First-principles data

rock-salt KCl [Fm-3m], (001) surface, 18.7 Å film by DFT-PBEsol -> E_vac − E_CBM 1.21 eV; vs experiment: KCl (Fm-3m): electron affinity = 0.6 eV (published photoelectric threshold minus luminescence-excitation gap)
zabuyelite (Li2CO3), (001) surface, d_slab = 5.6 Å by DFT-PBEsol -> E_vac − E_CBM 0.98 eV
W4S3O5 [Cm, #8], two-dimensional structure, 2-layer by HSEsol (remark: doubtful) -> E_vac − E_CBM 3.78 eV
Zn6SeTe5(100) surface [C2, #5], d_slab = 19.1 Å by PW91 -> E_vac − E_CBM 3.67 eV
In2TeSe [R3m], sheet, 1 layer by DFT (LDA) (remark: doubtful) -> E_vac − E_CBM 4.33 eV
WSSe [R3m], sheet, 2 layers by DFT-PBEsol (remark: doubtful) -> E_vac − E_CBM 4.84 eV
beta-GaS, two-dimensional structure, 4-layer by PBE+D3(BJ) -> E_vac − E_CBM 3.94 eV
In6TeSSe4 [Cm, #8], two-dimensional structure, 1L nanosheet by HSE06@PBE -> E_vac − E_CBM 3.89 eV